crystal  symmetry  system  method  result  experimental value
Mg3Cd4HgSe8  Pm  -2% biaxial strain in the (010) plane  DFT (LDA)  m_e* 0.09 m_e  -
cubic perovskite SrCoO3  Pm-3m  -  DFT-PBEsol  net spin moment 0.52 μ_B/atom  net moment 0.5 μB/atom (on a bulk sample)